Relaxed structures from a DFT study of Co on Ca's site in CaF2 (Fm-3m)

They can include metastable forms and reference structures, such as a clean host or a free molecule. Learned potentials proposed many of the starting structures, and made any amorphous part.

A periodic cell (Ca19CoF40, charge -2, net moment 1 μB), relaxed in HSE06:
60
Lattice="-2.7192 5.4383 8.1575 8.1575 5.4383 2.7192 -8.1575 5.4383 -2.7192" pbc="T T T"
F -6.672 6.906 -1.229
Ca -2.721 2.65 -0.011
Ca -5.449 5.439 -0.034
Ca -0.008 5.439 0.012
Ca -2.721 8.228 -0.011
F -4.087 4.075 1.328
F -1.377 4.099 1.323
F -4.087 6.803 1.328
F -1.377 6.778 1.323
F 1.33 4.114 1.374
F -6.792 6.787 1.423
F 1.33 6.764 1.374
F -4.171 9.467 1.422
F -1.381 9.379 1.506
F 1.485 9.41 1.49
Ca 0.045 2.725 2.718
Ca -2.727 5.439 2.671
Ca 2.785 5.439 2.722
Co 6.825 5.439 2.715
Ca -5.447 8.137 2.75
Ca 0.045 8.153 2.718
Ca -2.707 10.877 2.651
F -9.384 9.41 3.931
F -1.366 4.088 4.005
F -4.076 6.784 4.026
F -1.366 6.79 4.005
F 1.35 4.078 4.1
F 1.351 6.799 4.099
F 3.987 6.849 4.141
F -6.735 9.53 4.092
F -4.037 9.517 4.079
F -1.325 9.531 4.124
F 1.365 9.528 4.142
F -4.037 12.237 4.079
F -1.324 12.223 4.125
F 6.777 6.936 4.226
Ca -0.016 5.439 5.447
Ca -2.667 8.154 5.426
Ca -2.667 13.6 5.426
Ca 2.71 8.179 5.469
Ca -5.383 10.877 5.451
Ca 0.004 10.877 5.476
F -4.103 6.936 6.638
F -1.227 6.905 6.65
F 4.081 9.532 6.746
F 1.422 6.786 6.811
F -6.733 9.532 6.783
F -4.042 9.536 6.793
F -1.353 9.545 6.828
F 1.359 9.518 6.826
F -6.733 12.222 6.783
F -4.043 12.219 6.793
F -1.353 12.209 6.828
F 1.359 12.236 6.826
Ca -0.049 8.098 8.156
Ca 2.701 10.877 8.24
Ca -0.049 13.656 8.157
F 4.056 9.38 9.358
F 1.25 9.456 9.475
F 1.25 12.298 9.475

A periodic cell (Ca19CoF40, charge +2, net moment 3 μB), relaxed in HSE06 with forces of up to 0.10 eV/Å left:
60
Lattice="-2.7192 5.4383 8.1575 8.1575 5.4383 2.7192 -8.1575 5.4383 -2.7192" pbc="T T T"
F -6.622 6.505 -1.669
F -4.234 4.075 -1.358
F -4.104 6.815 -1.319
Ca -2.791 2.786 -0.083
Ca 0.003 5.444 0.003
Ca -5.386 5.412 0.085
Ca -2.771 8.08 0.117
F -6.815 6.79 1.243
F 1.319 6.838 1.331
F 3.976 6.791 1.334
F -4.197 9.494 1.335
F 0.98 9.624 1.275
F -1.352 3.848 1.387
F 1.447 4.007 1.383
F -4.075 4.072 1.431
F -1.375 6.6 1.41
F -4.099 6.75 1.396
F -1.591 9.261 1.566
Ca 2.757 5.451 2.713
Ca -5.462 8.15 2.71
Ca -2.8 10.739 2.729
Ca 0.037 2.773 2.765
Ca -2.721 5.395 2.795
Ca -0.096 8.088 2.769
F 7.33 6.347 3.661
F -1.403 12.223 3.849
F -4.069 6.796 4.015
F 1.354 9.482 3.998
F 1.331 4.092 4.065
F 1.445 6.787 4.073
F 4.275 6.792 4.062
F -6.826 9.511 4.06
F -4.159 9.516 4.09
F -4.153 12.2 4.065
F -1.337 4.045 4.21
F -1.353 6.786 4.193
F -1.395 9.523 4.159
F -9.342 9.874 4.411
Ca -2.728 13.47 5.309
Ca 0.084 5.465 5.385
Ca -2.826 8.23 5.432
Ca 2.728 8.158 5.43
Ca -5.52 10.914 5.439
Ca -0.006 10.852 5.376
Co -10.49 10.907 5.452
F -4.322 7.052 6.622
F 1.382 9.562 6.731
F 1.327 12.243 6.736
F -1.357 12.312 6.697
F 1.243 6.841 6.794
F -1.355 9.506 6.834
F -4.151 9.713 6.826
F -4.083 12.468 6.81
F -1.738 6.743 6.914
F 4.074 9.502 6.978
Ca 2.697 11.001 8.105
Ca 0.019 13.529 8.134
Ca 0.13 8.285 8.153
F 1.595 9.526 9.493
F 4.618 10.016 9.979

A periodic cell (Ca19CoF40, charge +2, net moment 5 μB), relaxed in HSE06:
60
Lattice="-2.7192 5.4383 8.1575 8.1575 5.4383 2.7192 -8.1575 5.4383 -2.7192" pbc="T T T"
F -6.715 6.629 -1.563
F -4.261 4.08 -1.365
F -4.088 6.816 -1.321
Ca -2.792 2.788 -0.084
Ca 0.01 5.446 0.003
Ca -5.372 5.45 0.085
Ca -2.746 8.098 0.112
F 0.969 9.703 1.225
F -6.803 6.788 1.277
F 3.992 6.789 1.33
F 1.326 6.901 1.332
F -4.166 9.51 1.332
F -1.344 3.85 1.37
F -4.071 4.086 1.424
F 1.446 4.069 1.374
F -1.357 6.601 1.43
F -4.075 6.767 1.392
F -1.556 9.257 1.576
Ca 0.061 2.746 2.73
Ca 2.767 5.463 2.719
Ca -5.44 8.152 2.704
Ca -2.775 10.761 2.717
Ca -2.712 5.383 2.793
Ca -0.098 8.068 2.804
F 7.202 6.347 3.674
F -1.385 12.223 3.86
F -4.055 6.796 4.012
F 1.366 9.478 3.96
F 1.352 4.069 4.053
F 1.432 6.771 4.084
F 4.253 6.808 4.067
F -6.811 9.505 4.066
F -4.142 9.529 4.081
F -4.145 12.213 4.073
F -1.323 4.034 4.164
F -1.35 6.779 4.246
F -1.386 9.523 4.162
F -9.438 9.751 4.311
Ca -2.695 13.482 5.322
Ca 0.092 5.407 5.384
Ca -2.828 8.246 5.419
Ca 2.733 8.157 5.428
Ca 0.012 10.839 5.376
Ca -5.516 10.924 5.431
Co -10.551 10.899 5.452
F -4.302 7.069 6.62
F 1.391 9.551 6.732
F 1.351 12.235 6.737
F -1.339 12.258 6.695
F 1.206 6.828 6.797
F -1.359 9.447 6.836
F -4.157 9.721 6.817
F -4.057 12.466 6.821
F -1.756 6.667 6.973
F 4.088 9.497 6.976
Ca 2.722 10.994 8.116
Ca 0.04 13.517 8.102
Ca 0.136 8.286 8.184
F 1.584 9.529 9.496
F 4.481 10.014 9.967

A periodic cell (Ca19CoF40, charge +2, net moment 5 μB), relaxed in HSE06 with forces of up to 0.18 eV/Å left:
60
Lattice="-2.7192 5.4383 8.1575 8.1575 5.4383 2.7192 -8.1575 5.4383 -2.7192" pbc="T T T"
F -6.753 6.668 -1.539
F -4.257 4.085 -1.363
F -4.095 6.818 -1.326
Ca -2.791 2.794 -0.088
Ca 0.012 5.441 0.003
Ca -5.381 5.46 0.077
Ca -2.739 8.104 0.114
F 1.018 9.714 1.194
F -6.799 6.788 1.293
F 1.327 6.909 1.336
F -4.154 9.515 1.337
F -1.335 3.845 1.358
F -4.074 4.091 1.428
F 1.45 4.091 1.377
F -1.355 6.602 1.428
F -4.075 6.773 1.389
F -1.523 9.266 1.573
Ca 0.076 2.744 2.723
Ca 2.769 5.467 2.718
Ca -5.441 8.154 2.709
Ca -2.772 10.767 2.721
Ca -2.71 5.391 2.789
Ca -0.09 8.057 2.804
F 7.175 6.331 3.669
F -1.372 12.224 3.863
F -4.059 6.797 4.019
F 1.361 9.479 3.955
F -1.316 4.038 4.133
F 1.359 4.072 4.061
F 1.432 6.767 4.092
F 4.249 6.814 4.068
F -6.834 9.517 4.072
F -4.148 9.532 4.079
F -4.132 12.22 4.075
F -1.355 6.785 4.245
F -1.386 9.525 4.157
F -9.517 9.666 4.242
Ca -2.672 13.493 5.341
Ca 0.074 5.407 5.388
Ca -2.825 8.249 5.417
Ca 2.733 8.155 5.433
Ca 0.012 10.841 5.382
Co -10.571 10.89 5.443
Ca -5.503 10.925 5.435
F -4.268 7.053 6.637
F 1.391 9.553 6.735
F -1.342 12.223 6.704
F 1.351 12.241 6.746
F 1.22 6.83 6.802
F -1.364 9.422 6.835
F -4.153 9.716 6.815
F -4.061 12.473 6.819
F -1.707 6.62 6.968
F 4.097 9.502 6.981
Ca 2.718 10.991 8.12
Ca 0.023 13.525 8.099
Ca 0.124 8.286 8.19
F 1.577 9.53 9.5
F 1.282 12.238 9.486
F 4.427 10.02 9.985

A periodic cell (Ca19CoF40, charge -4, net moment 3 μB), relaxed in HSE06:
60
Lattice="-2.7192 5.4383 8.1575 8.1575 5.4383 2.7192 -8.1575 5.4383 -2.7192" pbc="T T T"
F -4.034 6.723 -1.293
F -6.65 6.964 -1.189
Ca -2.605 8.284 -0.105
Ca -2.736 2.715 0.03
Ca -5.447 5.471 0
Ca 0.029 5.415 0.054
F -4.089 4.143 1.276
F -1.387 4.091 1.305
F -1.331 6.728 1.314
F -4.096 6.892 1.338
F 3.971 6.809 1.43
F 1.29 4.138 1.466
F 3.879 4.148 1.509
F -6.797 6.82 1.456
F 1.321 6.81 1.476
F 1.509 9.443 1.481
F -4.234 9.646 1.459
F -1.729 9.155 1.822
Ca -0.009 2.709 2.739
Ca -2.71 5.536 2.673
Ca 0.024 8.226 2.73
Ca -2.688 10.894 2.726
Ca 2.653 5.498 2.813
Ca -5.426 8.225 2.778
F -8.968 8.97 3.634
F -1.365 4.133 3.877
F -4.055 6.881 3.98
F -1.324 6.877 4.006
F -4.005 12.225 4.013
F 3.991 6.889 4.115
F -3.97 9.548 4.141
F 1.383 9.565 4.141
F 1.295 4.103 4.151
F 1.315 6.848 4.16
F -6.601 9.591 4.18
F -1.341 12.272 4.199
F 6.672 6.945 4.271
F -1.274 9.586 4.271
Ca -2.81 13.771 5.433
Ca -0.153 5.436 5.484
Ca -2.676 8.091 5.501
Ca 2.688 8.185 5.546
Ca -0.007 10.943 5.539
Ca -5.329 10.984 5.484
F 4.088 9.618 6.525
F -4.329 7.108 6.622
F 1.409 6.766 6.813
F -1.13 6.998 6.777
F -6.72 9.535 6.797
F -4.031 9.599 6.824
F 1.282 9.586 6.785
F -3.883 12.182 6.842
F -1.355 9.506 6.925
F 1.441 12.27 6.869
F -1.235 12.066 7.022
Ca 0.102 8.159 8.236
Ca 2.807 10.778 8.225
Ca 0.041 13.604 8.209
F 2.944 8.439 8.372
Co 4.906 10.492 10.027

A periodic cell (Ca19CoF40, charge -4, net moment 1 μB), relaxed in HSE06 with forces of up to 0.11 eV/Å left:
60
Lattice="-2.7192 5.4383 8.1575 8.1575 5.4383 2.7192 -8.1575 5.4383 -2.7192" pbc="T T T"
F -4.028 6.724 -1.293
F -6.653 6.964 -1.183
Ca -2.567 8.295 -0.126
Ca -2.74 2.716 0.034
Ca -5.445 5.479 -0.001
Ca 0.028 5.413 0.056
F -1.389 4.084 1.311
F -4.084 4.155 1.274
F -1.339 6.743 1.318
F -4.089 6.908 1.331
F 3.969 6.803 1.443
F 1.292 4.14 1.466
F 3.892 4.141 1.528
F -6.797 6.819 1.457
F 1.318 6.808 1.483
F 1.52 9.447 1.491
F -4.224 9.662 1.476
F -1.682 9.232 1.765
Ca -0.017 2.699 2.734
Ca -2.714 5.541 2.681
Ca 0.02 8.243 2.719
Ca -2.689 10.901 2.744
Ca 2.654 5.493 2.818
Ca -5.428 8.228 2.773
F -8.975 8.965 3.637
F -1.36 4.139 3.871
F -4.052 6.892 3.975
F -1.323 6.889 4.012
F -4.03 12.22 4.011
F 1.291 4.099 4.148
F 3.993 6.899 4.122
F 1.384 9.565 4.144
F 1.306 6.846 4.163
F 6.679 6.911 4.246
F -3.967 9.546 4.151
F -6.603 9.598 4.169
F -1.344 12.271 4.196
F -1.282 9.582 4.264
Ca -2.83 13.798 5.446
Ca -0.169 5.433 5.478
Ca -2.685 8.076 5.509
Ca 2.675 8.185 5.548
Ca 0.001 10.943 5.536
Ca -5.34 10.981 5.482
F 4.072 9.621 6.513
F -4.339 7.104 6.636
F 1.377 6.775 6.814
F -1.193 6.93 6.829
F -6.72 9.529 6.795
F -4.035 9.596 6.827
F 1.27 9.581 6.791
F -3.888 12.165 6.836
F -1.36 9.474 6.92
F 1.45 12.276 6.867
F -1.216 12.041 7.035
Ca 0.093 8.155 8.244
Ca 2.843 10.774 8.227
Ca 0.038 13.599 8.21
F 2.942 8.438 8.368
Co 5.003 10.504 9.961

A periodic cell (Ca19CoF40, charge +3), relaxed in DD-RSH-CAM with forces of up to 0.14 eV/Å left:
60
Lattice="-2.7192 5.4383 8.1575 8.1575 5.4383 2.7192 -8.1575 5.4383 -2.7192" pbc="T T T"
F -7.095 6.519 -1.636
F -4.227 4.062 -1.323
F -4.226 6.815 -1.323
Ca -2.788 2.799 0.023
Ca -0.013 5.439 0
Ca -2.788 8.078 0.023
Ca -5.413 5.439 0.079
F -1.095 9.796 1.073
F 1.061 9.797 1.083
F -6.813 6.817 1.247
F -1.367 4.023 1.414
F 1.401 4.023 1.353
F -4.083 4.097 1.424
F -4.083 6.78 1.424
F -1.367 6.854 1.414
F 1.401 6.854 1.353
F -3.979 9.5 1.358
Ca 2.792 5.439 2.709
Co 8.143 5.439 2.719
Ca -5.452 8.157 2.719
Ca 0.01 2.799 2.774
Ca -2.723 5.439 2.805
Ca 0.01 8.079 2.773
Ca -2.811 10.877 2.76
F 7.064 6.518 3.793
F -1.41 9.5 3.944
F -1.41 12.254 3.944
F 1.344 9.499 3.966
F 1.411 4.097 4.07
F 1.411 6.78 4.07
F 4.178 6.816 4.077
F -6.923 9.5 4.08
F -4.157 9.536 4.087
F -4.157 12.219 4.087
F -1.336 4.061 4.213
F -4.091 6.816 4.191
F -1.336 6.816 4.214
F -9.804 9.796 4.365
Ca 0.064 5.439 5.398
Ca -2.756 8.237 5.383
Ca 2.706 8.159 5.438
Ca -5.537 10.877 5.448
Ca -0.023 10.877 5.353
Ca -2.755 13.517 5.383
F -1.379 9.461 6.743
F 1.337 9.535 6.733
F 1.337 12.219 6.733
F -1.379 12.292 6.742
F 1.234 6.816 6.799
F -4.147 9.462 6.804
F -4.147 12.293 6.804
F 4.067 9.499 6.911
F -3.805 6.52 7.075
F -1.648 6.519 7.084
Ca 0.041 8.237 8.135
Ca 2.665 10.877 8.078
Ca 0.04 13.518 8.134
F 1.482 9.5 9.48
F 1.481 12.254 9.48
F 4.355 9.797 9.792

A periodic cell (Ca19CoF40, charge +1, net moment 4 μB), relaxed in DD-RSH-CAM with forces of up to 0.17 eV/Å left:
60
Lattice="-2.7192 5.4383 8.1575 8.1575 5.4383 2.7192 -8.1575 5.4383 -2.7192" pbc="T T T"
F -6.74 6.763 -1.5
F -4.235 4.08 -1.362
F -4.061 6.808 -1.341
Ca -2.778 2.774 -0.075
Ca -5.422 5.475 0.022
Ca -2.728 8.133 0.078
F 0.988 9.752 1.189
F -1.341 3.865 1.342
F -6.798 6.785 1.316
F 1.343 6.907 1.342
F -4.166 9.539 1.339
F -4.078 4.103 1.398
F 1.428 4.118 1.374
F -1.352 6.607 1.399
F -4.083 6.795 1.366
F -1.583 9.226 1.602
Ca 0.058 2.704 2.693
Ca 2.745 5.468 2.727
Ca -5.436 8.167 2.709
Ca -2.721 10.804 2.711
Ca -2.721 5.405 2.762
Ca -0.063 8.108 2.767
F 7.147 6.347 3.808
F -1.367 12.249 3.948
F -4.065 6.799 4.038
F 1.376 9.492 3.983
F -1.341 4.064 4.086
F 1.332 4.059 4.065
F 1.411 6.774 4.094
F 4.215 6.828 4.074
F -6.784 9.53 4.075
F -4.094 9.526 4.076
F -4.112 12.239 4.08
F -1.346 6.798 4.179
F -1.361 9.531 4.175
F -9.473 9.561 4.156
Ca 0.028 5.4 5.415
Ca -2.783 8.202 5.433
Ca 2.733 8.163 5.438
Co -10.671 10.907 5.422
Ca -5.468 10.93 5.421
Ca 0.016 10.851 5.406
Ca -2.664 13.576 5.412
F -4.216 7.008 6.702
F -1.344 12.198 6.737
F 1.242 6.829 6.798
F -1.365 9.417 6.844
F 1.382 9.547 6.761
F -4.145 9.675 6.798
F 1.365 12.247 6.771
F -4.057 12.42 6.81
F -1.68 6.568 6.923
F 4.089 9.508 6.937
Ca 0.013 13.557 8.097
Ca 0.084 8.236 8.197
Ca -2.711 10.871 8.157
Ca 2.746 10.964 8.164
F 1.514 9.525 9.501
F 1.301 12.242 9.495
F 4.403 9.908 9.87

A periodic cell (Ca19CoF40, net moment 3 μB), relaxed in DD-RSH-CAM:
60
Lattice="-2.7192 5.4383 8.1575 8.1575 5.4383 2.7192 -8.1575 5.4383 -2.7192" pbc="T T T"
F -4.117 4.068 -1.353
F -6.781 6.803 -1.357
Ca -2.702 2.699 -0.018
Ca 0 5.44 0.001
Ca -5.442 5.453 -0.019
Ca -2.692 8.186 0.018
F 1.24 9.642 1.243
F -4.075 6.811 1.344
F -1.355 4.016 1.358
F -4.074 4.085 1.378
F 1.377 4.108 1.36
F -6.798 6.786 1.367
F -1.36 6.756 1.38
F 1.35 6.849 1.356
F 4.05 6.795 1.366
F -4.088 9.532 1.357
F -1.364 9.482 1.385
Ca 0.017 2.689 2.691
Ca -2.723 5.428 2.724
Ca 2.724 5.447 2.726
Ca -5.436 8.159 2.718
Ca -0.012 8.172 2.714
Ca -2.689 10.861 2.701
F 6.933 6.653 3.939
F 1.37 9.507 4.032
F -1.366 12.249 4.037
F -1.361 4.079 4.072
F 1.349 4.068 4.075
F -4.073 6.788 4.053
F -1.351 6.809 4.123
F 1.378 6.79 4.08
F 4.134 6.811 4.089
F -9.521 9.512 4.092
F -6.794 9.526 4.08
F -4.074 9.512 4.08
F -1.356 9.52 4.098
F -4.092 12.234 4.083
Ca 2.721 8.158 5.44
Co -10.838 10.853 5.447
Ca -5.441 10.89 5.433
Ca 0.006 10.865 5.434
Ca -0.024 5.423 5.454
Ca -2.742 8.14 5.459
Ca -2.707 13.62 5.455
F 1.308 6.806 6.789
F -4.124 6.856 6.754
F -1.363 9.465 6.804
F 1.358 9.521 6.782
F -4.093 9.571 6.801
F -6.779 12.237 6.793
F -1.355 12.209 6.78
F 1.359 12.248 6.807
F -4.071 12.304 6.804
F -1.497 6.667 6.922
F 4.071 9.51 6.853
Ca -0.017 13.613 8.147
Ca -0.014 8.138 8.169
Ca 2.733 10.901 8.182
F 1.402 9.505 9.509
F 4.206 9.672 9.654

A periodic cell (Ca19CoF40, charge -2, net moment 1 μB), relaxed in DD-RSH-CAM:
60
Lattice="-2.7192 5.4383 8.1575 8.1575 5.4383 2.7192 -8.1575 5.4383 -2.7192" pbc="T T T"
F -6.657 6.93 -1.208
Ca -2.736 2.661 -0.011
Ca -5.453 5.44 -0.026
Ca -0.012 5.44 0.008
Ca -2.736 8.217 -0.011
F -4.092 4.086 1.332
F -1.384 4.102 1.319
F -4.092 6.797 1.33
F -1.384 6.77 1.319
F 1.321 4.121 1.375
F -6.801 6.79 1.433
F 1.32 6.762 1.374
F -4.186 9.46 1.424
F -1.4 9.358 1.522
F 1.498 9.392 1.509
Ca 0.035 2.728 2.725
Ca -2.732 5.44 2.677
Ca 2.787 5.439 2.719
Co 6.83 5.44 2.715
Ca -5.454 8.138 2.75
Ca 0.038 8.152 2.726
Ca -2.725 10.878 2.653
F -9.371 9.39 3.912
F -1.371 4.094 4
F -4.083 6.787 4.022
F -1.369 6.789 4
F 1.34 4.083 4.096
F 1.343 6.794 4.095
F 3.976 6.861 4.144
F -6.733 9.53 4.092
F -4.04 9.521 4.08
F -1.333 9.536 4.127
F -4.041 12.234 4.081
F -1.335 12.225 4.125
F 6.766 6.948 4.234
F 1.357 9.527 4.151
Ca -0.015 5.44 5.446
Ca -2.674 8.162 5.417
Ca -5.394 10.878 5.447
Ca -2.675 13.597 5.419
Ca 2.704 8.18 5.469
Ca -0.002 10.879 5.473
F -1.216 6.926 6.632
F -4.119 6.96 6.624
F 4.073 9.529 6.745
F 1.423 6.79 6.811
F -6.732 9.537 6.789
F -4.045 9.547 6.789
F -1.359 9.549 6.829
F 1.353 9.523 6.825
F -6.732 12.216 6.787
F -4.047 12.217 6.79
F -1.359 12.206 6.828
F 1.354 12.236 6.827
Ca -0.046 8.104 8.155
Ca 2.697 10.879 8.23
Ca -0.045 13.653 8.155
F 4.046 9.369 9.351
F 1.243 9.451 9.464
F 1.24 12.303 9.466

A periodic cell (Ca19CoF40, charge -3, net moment 2 μB), relaxed in DD-RSH-CAM with forces of up to 0.12 eV/Å left:
60
Lattice="-2.7192 5.4383 8.1575 8.1575 5.4383 2.7192 -8.1575 5.4383 -2.7192" pbc="T T T"
F -4.064 6.715 -1.308
F -6.658 6.968 -1.184
Ca -2.667 8.207 -0.123
Ca -2.719 2.725 0.004
Ca 0.039 5.437 0.048
Ca -5.455 5.459 0.002
F -4.086 4.125 1.312
F -1.377 4.111 1.329
F -1.333 6.761 1.34
F -4.079 6.863 1.331
F 1.295 4.137 1.445
F 1.333 6.793 1.435
F 3.988 6.804 1.423
F -4.185 9.605 1.423
F 3.902 4.146 1.484
F -6.79 6.82 1.455
F 1.514 9.409 1.516
F -1.626 9.279 1.705
Ca -0.017 2.723 2.731
Ca -2.691 5.511 2.66
Ca 0.011 8.206 2.732
Ca -2.698 10.897 2.732
Ca 2.674 5.488 2.788
Ca -5.397 8.196 2.766
F -9.144 9.246 3.809
F -1.36 4.147 3.977
F -4.02 6.848 3.993
F -1.338 6.84 4.038
F -3.996 12.214 4.032
F 1.326 4.098 4.13
F 1.34 6.848 4.136
F 4.003 6.866 4.115
F -3.989 9.547 4.124
F -6.621 9.573 4.127
F 6.654 6.947 4.249
F -1.298 9.572 4.237
F 1.377 9.558 4.157
F -1.33 12.276 4.177
Ca -0.011 5.458 5.458
Ca -2.691 8.162 5.489
Ca -0.002 10.933 5.517
Ca -5.354 10.978 5.48
Ca -2.813 13.672 5.476
Ca 2.734 8.21 5.574
F -4.318 7.084 6.574
F 4.154 9.643 6.625
F -1.192 6.937 6.697
F 1.402 6.772 6.793
F -6.719 9.528 6.788
F -4.022 9.597 6.825
F 1.289 9.588 6.782
F -1.34 9.529 6.906
F -3.936 12.158 6.868
F -1.293 12.168 6.909
F 1.418 12.273 6.856
Ca 0.072 8.141 8.209
Ca 2.741 10.77 8.209
Ca 0.033 13.62 8.193
F 2.933 8.409 8.356
Co 4.909 10.439 10.347

A periodic cell (Ca19CoF40, charge -4, net moment 1 μB), relaxed in DD-RSH-CAM:
60
Lattice="-2.7192 5.4383 8.1575 8.1575 5.4383 2.7192 -8.1575 5.4383 -2.7192" pbc="T T T"
F -6.595 6.959 -1.219
Ca -2.688 2.66 -0.052
Ca -5.433 5.452 -0.03
Ca -2.763 8.352 0.094
Co -0.907 10.626 0.407
F -1.346 6.754 1.13
F -4.021 4.121 1.239
F -1.351 4.175 1.298
F 1.287 6.726 1.338
F -4.162 6.789 1.288
F 1.282 4.094 1.373
F 3.844 4.127 1.355
F -4.391 9.621 1.36
F -6.78 6.902 1.454
F 1.818 9.149 1.73
F -2.52 8.451 2.476
Ca -2.687 5.548 2.599
Ca -0.126 8.274 2.582
Ca -2.682 10.777 2.616
Ca 0.015 2.719 2.726
Ca 2.664 5.539 2.7
Ca -5.336 8.178 2.749
F -9.349 9.404 3.868
F -1.382 4.09 3.975
F -1.302 6.723 3.998
F -4.069 6.773 4.029
F 3.946 6.896 4.038
F -6.725 9.562 4.04
F -4.018 12.271 3.965
F 1.248 4.156 4.061
F 1.313 6.903 4.084
F -4.086 9.585 4.153
F 1.462 9.66 4.229
F -1.302 12.237 4.185
F 6.588 7.125 4.329
F -1.213 9.562 4.271
Ca -2.652 8.155 5.325
Ca -0.006 5.476 5.417
Ca 2.763 8.23 5.417
Ca -5.344 10.942 5.43
Ca -2.684 13.592 5.382
Ca 0.079 10.928 5.49
F -4.104 6.971 6.576
F -1.175 6.978 6.616
F 4.156 9.602 6.593
F -3.821 12.027 6.616
F -6.618 9.585 6.7
F 1.45 6.815 6.791
F -3.971 9.478 6.791
F -1.233 12.233 6.84
F -6.672 12.264 6.78
F 1.44 12.275 6.84
F 1.413 9.539 6.857
F -1.266 9.575 6.862
Ca -2.679 10.853 8.116
Ca 0.003 13.659 8.126
Ca 0.014 8.149 8.16
Ca 2.744 10.853 8.315
F 3.577 8.912 8.932
F 1.268 12.317 9.461

A periodic cell (Ca19CoF40, charge -5), relaxed in DD-RSH-CAM:
60
Lattice="-2.7192 5.4383 8.1575 8.1575 5.4383 2.7192 -8.1575 5.4383 -2.7192" pbc="T T T"
F -6.631 6.974 -1.19
Ca -2.649 8.237 -0.052
Ca -2.722 2.687 -0.029
Ca -5.451 5.489 0.024
Co -0.644 10.253 -0.05
F -4.015 4.18 1.246
F -1.38 6.659 1.164
F -1.345 4.14 1.257
F 3.927 6.78 1.336
F -4.14 6.873 1.266
F 1.275 4.082 1.392
F 3.814 4.072 1.508
F 1.232 6.706 1.454
F -6.764 6.909 1.453
F -4.4 9.746 1.477
F 1.874 9.14 1.818
F -2.358 8.591 2.258
Ca -0.121 8.263 2.522
Ca -2.688 5.545 2.602
Ca -2.663 10.797 2.565
Ca -0.041 2.732 2.766
Ca 2.622 5.535 2.75
Ca -5.345 8.219 2.772
F -9.013 9.148 3.653
F -1.404 4.197 3.917
F -3.99 6.839 3.942
F -3.987 12.243 3.941
F -1.303 6.821 4.004
F 3.891 6.961 4.001
F -6.588 9.659 4.043
F 1.236 4.153 4.063
F 1.294 6.92 4.141
F -3.984 9.577 4.153
F -1.216 9.621 4.242
F 1.482 9.696 4.295
F -1.273 12.358 4.337
F 6.415 7.219 4.5
Ca -0.014 5.495 5.41
Ca -2.65 8.164 5.387
Ca -5.295 10.961 5.429
Ca 2.75 8.239 5.486
Ca 0.071 10.961 5.529
Ca -2.782 13.717 5.491
F -4.361 7.178 6.43
F 4.125 9.656 6.587
F -1.175 6.938 6.675
F -6.576 9.522 6.677
F -3.823 12.077 6.693
F 1.438 6.845 6.801
F -3.931 9.566 6.79
F -6.738 12.144 6.806
F 1.492 12.32 6.848
F -1.289 9.491 6.863
F 1.332 9.601 6.886
F -1.157 12.086 7.009
Ca -2.659 10.846 8.148
Ca 0.052 8.142 8.202
Ca 0.018 13.628 8.172
Ca 2.776 10.784 8.336
F 3.084 8.531 8.527

A periodic cell (Ca19CoF40, charge -2, net moment 3 μB), relaxed in DD-RSH-CAM:
60
Lattice="-2.7192 5.4383 8.1575 8.1575 5.4383 2.7192 -8.1575 5.4383 -2.7192" pbc="T T T"
F -6.662 6.926 -1.213
Ca -2.724 2.685 -0.014
Ca -5.453 5.439 -0.029
Ca 0.001 5.439 0.009
Ca -2.723 8.192 -0.014
F -4.085 4.084 1.319
F -1.372 4.116 1.318
F -4.085 6.794 1.319
F -1.371 6.761 1.319
F 1.33 4.119 1.379
F -6.791 6.79 1.431
F 1.329 6.76 1.378
F -4.175 9.467 1.416
F 1.496 9.39 1.506
F -1.418 9.322 1.565
Ca 0.046 2.734 2.734
Ca -2.722 5.439 2.671
Ca 2.784 5.439 2.72
Co 6.771 5.439 2.717
Ca -5.442 8.141 2.744
Ca 0.046 8.144 2.734
Ca -2.711 10.877 2.679
F -9.374 9.391 3.921
F -1.361 4.094 4.005
F -4.072 6.786 4
F -1.361 6.784 4.005
F 1.349 4.087 4.102
F 1.349 6.79 4.102
F 3.982 6.849 4.136
F -6.727 9.527 4.091
F -4.033 9.522 4.081
F -1.32 9.537 4.146
F -4.034 12.232 4.081
F -1.32 12.218 4.146
F 1.367 9.525 4.15
F 6.74 6.994 4.284
Ca -2.664 8.165 5.415
Ca -5.389 10.877 5.447
Ca -2.664 13.589 5.415
Ca -0.012 5.439 5.455
Ca 2.715 8.175 5.463
Ca 0.012 10.877 5.479
F -1.217 6.924 6.64
F -4.14 6.993 6.579
F 4.085 9.53 6.719
F 1.43 6.789 6.811
F -6.73 9.539 6.784
F -1.345 9.548 6.837
F 1.364 9.518 6.825
F -4.035 9.554 6.792
F -6.73 12.215 6.784
F -4.035 12.2 6.792
F -1.345 12.206 6.837
F 1.364 12.236 6.825
Ca -0.037 8.103 8.159
Ca 2.711 10.877 8.2
Ca -0.037 13.652 8.159
F 4.019 9.323 9.299
F 1.25 9.458 9.471
F 1.249 12.296 9.47
